[harmonic phonons in HSE06 (as a correction to r2SCAN's)] ilmenite-type MgGeO3 (space group R-3), element: O: lowest HSE06 optical phonon frequency at Γ (negative if imaginary) = 205 cm-1, ω_max(Γ) (HSE06, no LO-TO splitting) = 724 cm-1, HSE06-calculated lowest vibrational frequency among modes that double the unit cell (negative for an unstable mode) = 117 cm-1, frequency of the most unstable phonon mode in HSE06 (negative, or 0 if all modes are stable) = 0 cm-1, maximum phonon frequency (HSE06) = 760 cm-1, mean phonon wavenumber at the HSE06 level = 430 cm-1 [experimental value: highest zone-centre phonon 722 cm⁻¹ (powder, Raman and infrared spectroscopy)]
[harmonic phonons in HSE06 (as a correction to r2SCAN's)] Li7NbO6 (space group P1), element: Li: lowest HSE06 optical phonon frequency at Γ (negative if imaginary) = 161 cm-1, ω_max(Γ) (HSE06, no LO-TO splitting) = 753 cm-1, HSE06-calculated lowest vibrational frequency among modes that double the unit cell (negative for an unstable mode) = 70 cm-1, frequency of the most unstable phonon mode in HSE06 (negative, or 0 if all modes are stable) = 0 cm-1, maximum phonon frequency (HSE06) = 819 cm-1, mean phonon wavenumber at the HSE06 level = 413 cm-1
[harmonic phonons in HSE06 (as a correction to r2SCAN's)] BaSb2B2O7 (space group R32): lowest HSE06 optical phonon frequency at Γ (negative if imaginary) = 73 cm-1, ω_max(Γ) (HSE06, no LO-TO splitting) = 1022 cm-1, HSE06-calculated lowest vibrational frequency among modes that double the unit cell (negative for an unstable mode) = 37 cm-1, frequency of the most unstable phonon mode in HSE06 (negative, or 0 if all modes are stable) = 0 cm-1, maximum phonon frequency (HSE06) = 1065 cm-1, mean phonon wavenumber at the HSE06 level = 458 cm-1
[harmonic phonons in HSE06 (as a correction to r2SCAN's)] PbMg2O4 (space group Fd-3m): lowest HSE06 optical phonon frequency at Γ (negative if imaginary) = 109 cm-1, ω_max(Γ) (HSE06, no LO-TO splitting) = 676 cm-1, HSE06-calculated lowest vibrational frequency among modes that double the unit cell (negative for an unstable mode) = 78 cm-1, frequency of the most unstable phonon mode in HSE06 (negative, or 0 if all modes are stable) = 0 cm-1, upper limit of the HSE06 phonon spectrum = 686 cm-1, mean phonon wavenumber at the HSE06 level = 361 cm-1
[harmonic phonons in HSE06 (with PBEsol+U's Born charges)] Ca2GeVO6 (space group P21/c), element: Ge: lowest HSE06 optical phonon frequency at Γ (negative if imaginary) = 124 cm-1, ω_max(Γ) (HSE06, no LO-TO splitting) = 830 cm-1, HSE06-calculated lowest vibrational frequency among modes that double the unit cell (negative for an unstable mode) = 91 cm-1, frequency of the most unstable phonon mode in HSE06 (negative, or 0 if all modes are stable) = 0 cm-1, maximum phonon frequency (HSE06) = 830 cm-1, mean phonon wavenumber at the HSE06 level = 362 cm-1
[harmonic phonons in HSE06 (as a correction to r2SCAN's)] MgTeO4 (space group P2_1/c), element: O: lowest HSE06 optical phonon frequency at Γ (negative if imaginary) = 127 cm-1, ω_max(Γ) (HSE06, no LO-TO splitting) = 814 cm-1, HSE06-calculated lowest vibrational frequency among modes that double the unit cell (negative for an unstable mode) = 85 cm-1, frequency of the most unstable phonon mode in HSE06 (negative, or 0 if all modes are stable) = 0 cm-1, maximum phonon frequency (HSE06) = 851 cm-1, mean phonon wavenumber at the HSE06 level = 421 cm-1
[harmonic phonons in HSE06 (as a correction to r2SCAN's)] Ba2Bi2O5 (space group P2_1/c): lowest HSE06 optical phonon frequency at Γ (negative if imaginary) = 41 cm-1, ω_max(Γ) (HSE06, no LO-TO splitting) = 606 cm-1, HSE06-calculated lowest vibrational frequency among modes that double the unit cell (negative for an unstable mode) = 25 cm-1, frequency of the most unstable phonon mode in HSE06 (negative, or 0 if all modes are stable) = 0 cm-1, maximum phonon frequency (HSE06) = 630 cm-1, mean phonon wavenumber at the HSE06 level = 227 cm-1